rhombohedral germanium monoselenide, two-dimensional (2D) nanosheet, layer count 2 by PBEsol (remark: doubtful) => ionization potential 5.52 eV [measured: GeSe (orthorhombic (GeS-type, Pnma)): ionisation energy = 5.47 eV (photoemission)]